DFT (LDA) run on rhombohedral La2CeIr9 in No. 160 (remark: doubtful: the average over energy may be far from the value at the Fermi level itself, and can even change the other way) finished: DOS within ~0.4 eV of EF = 1.140 states/eV per atom
DFT (LDA) run on K2TaNbO6 in P4/mmm (remark: doubtful: it includes the strain energy of another functional's geometry) finished: heat of formation = -2.98 eV/atom
DFT (LDA) run on KNO3 phase IV in Pnma, (010) surface, 10.6 Å film finished: E_vac − E_VBM = 6.39 eV
MACE-MPA-0+D3(BJ) (machine-learned potential) run on trigonal Mg3Cd3S5Se in No. 156, neutral vacancy on the Mg sublattice (V_Mg) (next to 1 S and 3 Se), 36-atom host supercell, chemical potentials taken from the elemental phases finished: formation energy E_f = 4.72 eV
DFT (PBEsol) run on CoV2Se4 in C2/m, (010) surface, 5.0 Å film finished: surface energy = 0.69 J/m^2
PET-MAD-S 1.6 (machine-learned potential) run on Ga2AlPAs2 in Pm finished: heat of formation = -0.53 eV/atom
DFT (PBEsol) run on Sb, (0001) film, approx. thickness 15 Å, Bi instead of the outermost Sb finished: average nearest-neighbour interatomic distance = 2.945 Å, thickness between the outermost atoms = 12.80 Å, nearest-neighbour distance from a substitution site to the rest of the slab = 2.970 Å
rev-vdW-DF2 run on tetragonal LaPd2Sb2 in No. 129 (remark: doubtful: it includes the strain energy of another functional's geometry) finished: heat of formation = -0.77 eV/atom
WC run on (100) FeB-type HfSi surface in No. 62, film thickness 13.6 Å (remark: doubtful: it includes the strain energy of another functional's geometry) finished: surface energy = 2.68 J/m^2
DFT (r2SCAN) run on trigonal WTiMoS6 in No. 156 (remark: doubtful: it includes the strain energy of another functional's geometry) finished: heat of formation = -1.09 eV/atom
DFT (PBE) run on pyrite-type SnO2 finished: mean atomic volume = 11.8 A^3/atom [experimental value: SnO2 (P42/mnm): volume 11.92 Å³/atom (diffraction)]
DFT (PBEsol) run on VPt3 in Pm-3m, (111) surface, 9.1 Å film (remark: doubtful: it includes the strain energy of another functional's geometry) finished: surface energy = 2.27 J/m^2